Simulation summary

Task: estimate the DFT-r2SCAN result for a Zr<sub>Ti</sub> center in VNbTi<sub>2</sub>O<sub>8</sub> [Immm] (1 in every 8 substituted).
Answer: cell spin magnetic moment 8 μ_B and maximum atom-resolved spin moment 1.549 μ_B

Task: estimate the HISS result for the (100) surface plane of CuAgCo<sub>2</sub> [I4/mmm] (7.1 Å thick film) (remark: doubtful: it includes the strain energy of another functional's geometry).
Answer: surface energy γ 1.00 J m⁻²

Task: estimate the DFT-r2SCAN result for ordered InAs<sub>0.25</sub>Sb<sub>0.75</sub> [C2/m].
Answer: cell volume per atom 26.9 Å^3/atom

Q: What does DFT-r2SCAN give for a La<sub>Y</sub> center (3-fold site) in Y<sub>2</sub>PTe [R3m] (1 in every 14 substituted)?
A: The near-Fermi-level density of states (DOS, window half-width ≈ 0.4 eV) is 0.426 states/eV per atom.

Task: estimate the DFT-PBEsol result for a neutral Vac<sub>Ti</sub> center (site 3 of 5) in barium pentatitanate (BaTi<sub>5</sub>O<sub>11</sub>) [P2<sub>1</sub>/c] (68-atom supercell).
Answer: cell spin magnetic moment 4 μ_B and maximum atom-resolved spin moment 0.690 μ_B

Task: estimate the DFT (LDA) result for a neutral P<sub>Ga</sub> center (site 4 of 6) in Ga<sub>6</sub>InP<sub>3</sub>As<sub>4</sub> [R3m] (42-atom supercell).
Answer: calculated highest occupied to lowest unoccupied eigenvalue gap 0.000 eV

Q: What does DFT-r2SCAN give for a neutral Vac<sub>In</sub> center (next to 3 As and 1 Sb) in ordered In<sub>0.75</sub>Ga<sub>0.25</sub>As<sub>0.75</sub>Sb<sub>0.25</sub> [Pmm2] (32-atom supercell)?
A: The calculated highest occupied to lowest unoccupied eigenvalue gap is 0.000 eV.

Task: estimate the DFT-r2SCAN result for the (100) surface plane of InAg<sub>2</sub>MgBa [I-4m2] (4.5 Å thick film).
Answer: surface energy γ 0.70 J m⁻²

Q: What does DFT (LDA) give for the (11-20) surface plane of ordered In<sub>0.5</sub>Ga<sub>0.5</sub>P<sub>0.5</sub>Sb<sub>0.5</sub> [P3m1] (8.4 Å thick film)?
A: The surface energy γ is 0.33 J m⁻².

Task: estimate the vdW-DF2 result for a neutral As<sub>Cu</sub> center (5-fold site) in Cu<sub>3</sub>AgBa<sub>2</sub>As<sub>4</sub> [P-4m2] (30-atom supercell).
Answer: near-Fermi-level density of states (DOS, window half-width ≈ 0.4 eV) 0.341 states/eV per atom

Q: What does rVV10 give for TaSn3S8 [C2/m]?
A: The near-Fermi-level density of states (DOS, window half-width ≈ 0.4 eV) is 0.215 states/eV per atom, the G<sub>Hill</sub> is 20.76 GPa, the isotropic Young's modulus in the Voigt–Reuss–Hill (VRH) scheme is 52.31 GPa and the Hill-averaged Poisson ratio is 0.260.

Q: What does MACE-MPA-0 (machine-learned potential) give for CrCo5 [Amm2]?
A: The G<sub>Hill</sub> is 99.06 GPa, the isotropic Young's modulus in the Voigt–Reuss–Hill (VRH) scheme is 256.6 GPa, the Hill-averaged Poisson ratio is 0.295, the longitudinal sound speed in the polycrystalline material is 6.194 km s⁻¹, the transverse sound velocity v<sub>t</sub> of the polycrystalline aggregate is 3.339 km s⁻¹ and the Debye temperature (elastic) is 502.1 K.

Task: estimate the HLE17 result for Ga substituting for Ge in BaB2GeO6 [R-3] (1 in 7).
Answer: calculated largest energy gap near the Fermi level 4.625 eV and calculated highest occupied to lowest unoccupied eigenvalue gap 0.000 eV

Q: What does SevenNet-l3i5 (machine-learned potential) give for a neutral Se vacancy (next to 3 Cd and 3 Pb) in Pb2CdSnSe4 [R-3m] (32-atom cell, from the pure elements)?
A: The E<sub>f</sub> is 1.79 eV.

Q: What does DFT-PBEsol give for a (110)-oriented film of Fe<sub>4</sub>Ge (t ≈ 9 Å, outermost Fe atoms replaced with Os)?
A: The avg. NN distance r<sub>NN</sub> is 2.437 Å, the out-of-plane distance between the outermost atoms is 7.653 Å and the distance from a substituent to the closest unsubstituted atom of the slab is 2.450 Å.

Q: What does DFT-HSE06 give for a neutral K<sub>i</sub> center in Cr<sub>2</sub>GaKO<sub>8</sub> [C2/m] (36-atom supercell) (remark: doubtful: differences from other cells or methods may come from unequal k-meshes, smearings or other settings)?
A: The maximum atom-resolved spin moment is 0.695 μ_B.

Q: What does SevenNet-l3i5 (machine-learned potential) give for an Au<sub>Zn</sub> center in Zn<sub>4</sub>Pd<sub>4</sub>Ba<sub>3</sub> [I-42m] (1 in every 12 substituted)?
A: The substitutional energy is -0.35 eV.

Q: What does DFT-r2SCAN give for ordered Hf<sub>0.5</sub>Ti<sub>0.5</sub>ZrO [Pm]?
A: The transverse sound velocity v<sub>t</sub> of the polycrystalline aggregate is 3.574 km s⁻¹ and the Debye temperature (elastic) is 480.1 K.

Q: What does DFT-r2SCAN give for the (11-20) surface of NbAuAl [P-6m2] (8.7 Å film)?
A: The avg. NN distance r<sub>NN</sub> is 2.638 Å, the height difference between the highest and lowest nuclei in the film is 6.788 Å and the minimum distance between any two atoms is 2.445 Å.

Task: estimate the rev-vdW-DF2 result for a 2D slab of ordered In<sub>0.5</sub>Ga<sub>0.5</sub>Se [C2/m] (number of layers: 1).
Answer: ΔE<sub>f</sub> -0.45 eV atom⁻¹

Task: estimate the r2SCAN+SOC result for a neutral Vac<sub>Mo</sub> center (site 1 of 2) in Mo<sub>2</sub>W<sub>3</sub>NbC<sub>3</sub> [P3m1] (pure-element reservoirs, 36-atom supercell) (remark: doubtful: it includes the strain energy of another functional's geometry).
Answer: E<sub>f</sub> 3.65 eV

Q: What does DFT-HSE06 give for wolframite-type nickel(II) tungstate (remark: not the ground state)?
A: The calculated largest energy gap near the Fermi level is 3.688 eV, the calculated highest occupied to lowest unoccupied eigenvalue gap is 3.688 eV and the maximum atom-resolved spin moment is 1.757 μ_B.
When it is measured, the band gap is 2.97 eV (wolframite) and the ordered moment is 2.25 μB (for Ni, by neutron diffraction, on a single crystal).

Task: estimate the DFT-PBEsol result for a Tl<sub>Sn</sub> center in GaSnF<sub>5</sub> [C2/c] (1 in every 4 substituted).
Answer: calculated largest energy gap near the Fermi level 2.483 eV and calculated highest occupied to lowest unoccupied eigenvalue gap 0.280 eV

Q: What does PET-OMat-S (machine-learned potential) give for In<sub>5</sub>NP<sub>2</sub>Sb<sub>2</sub> [R3m] (remark: without LO-TO splitting)?
A: The top zone-centre optical mode is 478 cm-1.

Task: estimate the DFT-r2SCAN result for the (010) surface plane of SnRh<sub>5</sub> [Cmmm] (17.4 Å thick film).
Answer: surface energy γ 2.61 J m⁻²

Task: estimate the DFT-HSE06 result for Al<sub>4</sub>AgNi<sub>2</sub>Co [P4/mmm].
Answer: near-Fermi-level density of states (DOS, window half-width ≈ 0.4 eV) 0.214 states/eV per atom, spin polarization near E<sub>F</sub> -16.87 % and maximum atom-resolved spin moment 1.425 μ_B

Task: estimate the BLYP result for a neutral O<sub>i</sub> center in RuTiBa<sub>2</sub>O<sub>6</sub> [I4/mmm] (30-atom supercell).
Answer: near-Fermi-level density of states (DOS, window half-width ≈ 0.4 eV) 0.280 states/eV per atom, spin polarization near E<sub>F</sub> -49.74 %, cell spin magnetic moment 5.999 μ_B and maximum atom-resolved spin moment 1.398 μ_B

Q: What does DFT-PBEsol give for NaCl-type cadmium(II) sulfide (remark: doubtful: the gap is so narrow that the bands may be crossed or inverted)?
A: The calculated bandgap energy is 0.12 eV.
Experiment gives CdS (P63mc) a band gap of 2.58 eV (at 1.3 K).

Task: estimate the HISS result for the (100) surface plane of CoFeSrSi<sub>2</sub> [I-4m2] (7.9 Å thick film).
Answer: calculated bandgap energy 0.00 eV

Task: estimate the DFT-r2SCAN result for the (110) surface of CaSc4Zn5 [P4/mmm] (9.5 Å film).
Answer: electron work function 3.68 eV

Task: estimate the DFT-HSE06 result for the (11-20) surface plane of PtIrBaO<sub>6</sub> [P312] (7.9 Å thick film).
Answer: maximum atom-resolved spin moment 1.049 μ_B

Q: What does TM give for Sn<sub>4</sub>La<sub>10</sub>O<sub>3</sub> [I4/mmm]?
A: The near-Fermi-level density of states (DOS, window half-width ≈ 0.4 eV) is 0.874 states/eV per atom.